Computed values

NbTiLa₂Ge₂ in P4̄m2 was studied in r2SCAN meta-GGA, where its density of electronic states g(E) within roughly 0.2 eV on either side of the Fermi level equals 0.804 states/eV per atom.
Within DFT-LDA, Au₂GeSe₃ in Cc is found to have a calculated E_gap of 0.42 eV.
PtPdAg4 in Pmmm was studied in HSE06 hybrid DFT, where its lowest Γ-point phonon frequency excluding acoustic modes (imaginary reported as negative) equals 46.88 cm⁻¹.
Mg2CdZnSe4 in P-4m2 (-1% biaxial strain in the (110) plane) was studied in r2SCAN meta-GGA, where its strain energy per atom equals 0.873 meV per atom and its direction-averaged in-plane stress σip (positive for tension) equals -0.545 GPa.
MoV₃N₄ in P6̄m2 was studied in r2SCAN meta-GGA, where its ΔHf equals -1.15 eV per atom.
Within SOGGA, BiTeF in P6₃mc is found to have a static relative permittivity of 30.1.
PdTi₃ in Pm3̄n was studied in PBEsol+DMFT, where its maximum long-time d-shell magnetic moment in the paramagnetic phase equals 0.250 μ_B, its largest instantaneous d-shell moment m_inst equals 1.669 μ_B and its quasiparticle mass enhancement factor m*/mb equals 1.241.
Within HSE06 hybrid DFT, AlPtSi in P4/nmm (remark: doubtful: it includes the strain energy of another functional's geometry) is found to have a ΔHf of -0.81 eV per atom.
Within r2SCAN0, K₃SbTe₄ in I4̄3m is found to have a calculated E_gap of 1.90 eV.
Within HSE06 hybrid DFT, TaTiC₂ in P4mm (remark: doubtful: it includes the strain energy of another functional's geometry) is found to have a ΔHf of -0.94 eV per atom.
Within PET-OMat-S (machine-learned potential), AlIn₂ScN₄ in Amm2 (at 10 GPa) is found to have a cell volume per atom of 13.4 Å³ per atom.
Within DFT (PBEsol), scheelite-type barium tungstate ([110]–[001] shear strain: +1.2%) (remark: without LO-TO splitting) is found to have a highest-frequency Γ mode without LO–TO splitting of 919 cm⁻¹. As measured, unstrained BaWO4 (I41/a) has a highest zone-centre phonon of 925 cm⁻¹ (spontaneous Raman).
ZnMg₅ in P6̄m2 was studied in optB86b-vdW, where its cell volume per atom equals 21.2 Å³ per atom.
Within DFT-LDA, AlNiCrTi in F4̄3m is found to have a density of electronic states g(E) within roughly 0.2 eV on either side of the Fermi level of 1.403 states/eV per atom, a mean carrier speed at the Fermi energy of 1.284 10⁵ m/s, a spin polarisation in the vicinity of the Fermi level of -79.07 % and a largest local spin magnetic moment μ_spin of 0.848 μ_B.
AgAl2B6 in P6/mmm was studied in r2SCAN meta-GGA, where its cell volume per atom equals 9.2 Å³ per atom.
VNbMo6 in Amm2 was studied in SOGGA, where its cell volume per atom equals 15.2 Å³ per atom.
Within r2SCAN meta-GGA, In₅As₄Sb in R3m (remark: without LO-TO splitting) is found to have a highest-frequency Γ mode without LO–TO splitting of 223 cm⁻¹.
Within HSE06 hybrid DFT, Al₅P₄As in I4̄m2 (at 3 GPa) is found to have a calculated E_gap of 2.14 eV.
Cu2Ga2STe3 in C2 was studied in DFT (PBEsol), where its cell volume per atom equals 24.4 Å³ per atom.
Nb₂TaSi₆ in C222 was studied in MACE-MPA-0 (machine-learned potential) (remark: without LO-TO splitting), where its highest-frequency Γ mode without LO–TO splitting equals 389 cm⁻¹.
NiLaCa₂Sr in P4/mmm (-2.25% (100) biaxial strain) was studied in SevenNet-l3i5 (machine-learned potential), where its cell volume per atom equals 35.8 Å³ per atom.
Within DD-r2SCANH, CuGdO₂ in P6₃/mmc is found to have a calculated E_gap of 4.19 eV.
Within DFT (PBEsol), GeTi₃O₈ in P2/m is found to have a cell volume per atom of 10.1 Å³ per atom.
Within r2SCAN meta-GGA, InGa4N2As3 in R3m (remark: without LO-TO splitting) is found to have a highest-frequency Γ mode without LO–TO splitting of 618 cm⁻¹.
Al₂BaH₂ in P3̄m1 was studied in PET-OMAD-S (machine-learned potential) (remark: without LO-TO splitting), where its highest-frequency Γ mode without LO–TO splitting equals 1357 cm⁻¹.
Within r2SCAN-L, InAu₂AgSb₂ in P4̄m2 is found to have a cell volume per atom of 24.4 Å³ per atom.
Within r2SCAN-L, In₂N in R3̄m is found to have a cell volume per atom of 17.6 Å³ per atom.
Within r2SCAN meta-GGA, CoLi₃O₄ in Cmmm (in the Li₃IrO₄ lattice) is found to have an average distance from each atom to its closest neighbor of 1.931 Å and an average nearest-neighbor distance at the 6-coordinate Co site of 1.910 Å.
In₅Hf in Cmmm was studied in HSE06 hybrid DFT, where its calculated E_gap equals 0.00 eV.
VTi₃O₆ in R3 was studied in r2SCAN meta-GGA, where its total magnetic moment per atom equals 0.10 μB per atom.
Within SevenNet-l3i5 (machine-learned potential), InCuScY in F4̄3m is found to have a lowest Γ-point phonon frequency excluding acoustic modes (imaginary reported as negative) of -58.17 cm⁻¹.
Within DFT (PBEsol), MoWTaAg in Pm is found to have a Poisson's ratio from the Hill-averaged bulk and shear moduli of 0.380, a polycrystalline P-wave velocity of 4.482 km s⁻¹, a transverse elastic wave velocity in the polycrystal of 1.975 km s⁻¹ and a Debye temperature from elastic constants of 261.7 K.